At the HSE03 level, BaSBr in No. 71 shows a computed smallest valence-to-conduction band gap at the same k-point of 3.205 eV.

According to DFT (LDA), Sc2Ga in I4/mmm has a density of states within about 0.2 eV of the Fermi energy of 0.974 states/eV per atom and a ⟨v_F⟩ of 2.435 10⁵ m/s.

According to DFT-r2SCAN, Ni3In in No. 221 has a crystallographic density D_x of 9.547 g/cc, an avg. NN distance r_NN of 2.615 Å, a unit-cell edge length a of 3.699 Å and a ⟨d_NN⟩ (In site, 12-fold coordination) of 2.615 Å. In experiments on it, a = 3.75 Å (powder).

At the DFT-PBEsol level, Ca6HfSe2S6 in Fm-3m shows a bulk modulus K of 52 GPa.

At the rVV10 level, Au2N2C2SO in No. 6 shows a bulk modulus K of 17 GPa.

According to DFT-HSE06, MgLiCuSnS4 in I-4 (+1% biaxial strain in the (001) plane) has an out-of-plane strain ε_⊥ for the (001) orientation of -1.283 %.

According to DFT-HSE06, Ta2VC3 in P4/nmm (on the lattice of Ta2NbC3) has a computed E_g of 0.00 eV.

At the rigid-ion Morse (force field) level, nickel orthosilicate in No. 227 ((111) plane strained biaxially by -1.5%) shows a volume of 9.3 Å3/atom. In experiments on unstrained Ni2SiO4 (Fd-3m), the volume is 9.30 Å³/atom (293 K, diffraction).

According to DFT-HSE06, SnCGeSi5 in Pmm2 has an estimated Vickers hardness (empirical correlation) of 9.698 GPa, a longitudinal acoustic velocity (polycrystalline average) of 6.924 km/s, an isotropic aggregate V_S of 4.137 km/s and an elastic Debye temperature θ_D of 510.7 K.

At the DFT-HSE06 level, V4NiGaC2 in No. 187 shows a density of states within about 0.2 eV of the Fermi energy of 0.391 states/eV per atom, a VRH shear modulus G of 111.8 GPa, a Hill-averaged Young's modulus of 286.8 GPa, a single-crystal elastic constant C11 of 378.7 GPa, a single-crystal elastic constant C12 of 151.2 GPa and a single-crystal elastic constant C13 of 132.7 GPa.

According to DFT (LDA), BeSe in P42/mnm has a formation energy from the elements of -0.75 eV/atom.

At the DFT-PBEsol level, BaSrSn2Se4 in No. 10 shows an electron effective mass of 0.21 m_0.

According to DFT-PBEsol, Sc2InN3 in No. 164 (uniaxial strain ∥ [0001]: +0.5%) has a computed smallest valence-to-conduction band gap at the same k-point of 2.028 eV.

According to DFT-PBEsol, YScSe2O6F2 in No. 6 has a computed E_g of 3.62 eV.

At the DFT-PBEsol level, Nb2Ta2CN3 in No. 156 shows a density of states within about 0.2 eV of the Fermi energy of 0.518 states/eV per atom, a VRH shear modulus G of 210.4 GPa, a Hill-averaged Young's modulus of 520.9 GPa, a single-crystal elastic constant C11 of 557.6 GPa, a single-crystal elastic constant C12 of 220.9 GPa and a single-crystal elastic constant C13 of 164.7 GPa.

According to MACE-MPA-0 (machine-learned potential), ZrNbMoN3 in P6322 has a lowest optical phonon frequency at Γ (imaginary shown as negative) of 91.16 cm-1.